Ag15 Gd4 In5 (Cm) was studied in r2SCAN (remark: the magnetic order is undecided), where its maximum atomic magnetic moment μ_max equals 7.20 μ_B, its saturation magnetization equals 0.70 T, its absolute DOS spin polarization at E_F equals 43 % and its E(lowest non-FM order) − E(FM) equals 1 meV per magnetic atom.
Mn1 Na3 Nb1 O5 (P-1) was studied in r2SCAN+U, where its maximum atomic magnetic moment μ_max equals 4.22 μ_B, its saturation magnetization equals 0.00 T and its E(lowest non-FM order) − E(FM) equals -9 meV per magnetic atom.
Within r2SCAN, Cl2 F1 V1 (Fddd) is found to have a maximum atomic magnetic moment μ_max of 1.55 μ_B, a saturation magnetization of 0.00 T and an E(lowest non-FM order) − E(FM) of -3.6 meV per magnetic atom.
Within PBE, GdCoSn (Pnma) is found to have a maximum atomic magnetic moment μ_max of 6.97 μ_B, a saturation magnetization of 0.00 T, an absolute DOS spin polarization at E_F of 0.0 % and an E(lowest non-FM order) − E(FM) of -2 meV per magnetic atom.
Li1 O6 Ti2 V2 (C2/m) was studied in HSE06, where its maximum atomic magnetic moment μ_max equals 2.08 μ_B, its saturation magnetization equals 0.00 T and its E(lowest non-FM order) − E(FM) equals -169 meV per magnetic atom.
Cs2 F6 Ni1 Pd1 (P4/mmm) was studied in r2SCAN+U, where its maximum atomic magnetic moment μ_max equals 1.73 μ_B, its saturation magnetization equals 0.00 T and its E(lowest non-FM order) − E(FM) equals -192 meV per magnetic atom.
Within r2SCAN+U, Ni1 O4 W1 (P2/c) is found to have a maximum atomic magnetic moment μ_max of 1.71 μ_B and a saturation magnetization of 0.00 T. Measurements on it find an ordered moment of 2.25 μB (for Ni, by neutron diffraction, on a single crystal).
Rh1 Sb1 U1 (F-43m) was studied in PBE, where its maximum atomic magnetic moment μ_max equals 1.89 μ_B, its saturation magnetization equals 0.33 T, its absolute DOS spin polarization at E_F equals 100 % and its E(lowest non-FM order) − E(FM) equals 36 meV per magnetic atom.
Cr1 Fe4 O8 (C2/m) was studied in r2SCAN+U, where its maximum atomic magnetic moment μ_max equals 3.92 μ_B, its saturation magnetization equals 0.16 T and its E(lowest non-FM order) − E(FM) equals -212 meV per magnetic atom.
Within r2SCAN+U, KMnPO4·H2O (Pmn2_1) is found to have a maximum atomic magnetic moment μ_max of 4.21 μ_B, a saturation magnetization of 0.00 T and an E(lowest non-FM order) − E(FM) of -9 meV per magnetic atom.
Within r2SCAN, Gd2 Mg3 Tl3 (Fmmm) is found to have a maximum atomic magnetic moment μ_max of 7.31 μ_B, a saturation magnetization of 0.00 T, an absolute DOS spin polarization at E_F of 0.0 % and an E(lowest non-FM order) − E(FM) of -37 meV per magnetic atom.
Ni2In-type MnCoGe was studied in PBE, where its maximum atomic magnetic moment μ_max equals 2.85 μ_B, its saturation magnetization equals 0.00 T, its absolute DOS spin polarization at E_F equals 0.0 % and its E(lowest non-FM order) − E(FM) equals -3 meV per magnetic atom. Experiment gives it an ordered moment of 2.4 μB (hexagonal Ni2In-type, for Mn, NMR) and a saturation moment per atom of 0.9267 μB (hexagonal Ni2In-type, literature measurement).
Ba6 Cr5 Ge5 O24 (I4_1/a) was studied in r2SCAN+U (remark: the magnetic order is undecided), where its maximum atomic magnetic moment μ_max equals 2.51 μ_B, its saturation magnetization equals 0.22 T and its E(lowest non-FM order) − E(FM) equals -6 meV per magnetic atom.
Within r2SCAN, Ba1 Mn4 P4 Y1 (P4/mmm) is found to have a maximum atomic magnetic moment μ_max of 3.33 μ_B, a saturation magnetization of 0.00 T, an absolute DOS spin polarization at E_F of 0.0 % and an E(lowest non-FM order) − E(FM) of -195 meV per magnetic atom.
CaAgFeF6 (R-3) was studied in r2SCAN, where its maximum atomic magnetic moment μ_max equals 3.95 μ_B, its saturation magnetization equals 0.00 T and its E(lowest non-FM order) − E(FM) equals -5 meV per magnetic atom.
B1 C1 U2 (C2/m) was studied in r2SCAN, where its maximum atomic magnetic moment μ_max equals 0.70 μ_B, its saturation magnetization equals 0.00 T, its absolute DOS spin polarization at E_F equals 0.0 % and its E(lowest non-FM order) − E(FM) equals -17 meV per magnetic atom.
Within r2SCAN, Ga1 Mn1 Ti1 (Imma) is found to have a maximum atomic magnetic moment μ_max of 2.99 μ_B, a saturation magnetization of 0.43 T and an absolute DOS spin polarization at E_F of 38 %.
Within r2SCAN, Fe1 K1 S2 (C2/c) is found to have a maximum atomic magnetic moment μ_max of 3.24 μ_B and a saturation magnetization of 0.00 T. Experiment gives Fe1 K1 S2 (C2/c) an ordered moment of 2.43 μB (for Fe, moment 13 deg from chain axis).
Y3Co2Si3 (Cmcm) was studied in r2SCAN, where its maximum atomic magnetic moment μ_max equals 1.16 μ_B, its saturation magnetization equals 0.00 T, its absolute DOS spin polarization at E_F equals 0.0 % and its E(lowest non-FM order) − E(FM) equals -4 meV per magnetic atom.
Within r2SCAN, CsMn2N2 (I4/mmm) is found to have a maximum atomic magnetic moment μ_max of 3.11 μ_B, a saturation magnetization of 0.00 T, an absolute DOS spin polarization at E_F of 0.0 % and an E(lowest non-FM order) − E(FM) of -311.7 meV per magnetic atom.
Co4 Ga1 Mn1 (Cmmm) was studied in r2SCAN, where its maximum atomic magnetic moment μ_max equals 3.40 μ_B, its saturation magnetization equals 1.72 T, its absolute DOS spin polarization at E_F equals 54 % and its E(lowest non-FM order) − E(FM) equals 129.2 meV per magnetic atom.
Within r2SCAN, Al1 Ga2 Ti6 (P6_3/mmc) is found to have a maximum atomic magnetic moment μ_max of 1.27 μ_B, a saturation magnetization of 0.00 T, an absolute DOS spin polarization at E_F of 0.0 % and an E(lowest non-FM order) − E(FM) of -7 meV per magnetic atom.
Within r2SCAN+U+rVV10, Cr1 O6 Ti2 (P4_2/mnm) is found to have a maximum atomic magnetic moment μ_max of 1.74 μ_B, a saturation magnetization of 0.26 T and an E(lowest non-FM order) − E(FM) of 5 meV per magnetic atom.
Within r2SCAN+U, Fe3O4 (I212121) is found to have a maximum atomic magnetic moment μ_max of 3.93 μ_B, a saturation magnetization of 0.62 T and an E(lowest non-FM order) − E(FM) of -178 meV per magnetic atom. When Fe3O4 (Fd-3m) is measured, the ordered moment is 4 μB (powder, for Fe, 298 K, A (tetrahedral) site, room temperature uncertain). When Fe3O4 (inverse spinel, Fd-3m) is measured, the saturation magnetisation is 0.603 T (saturation).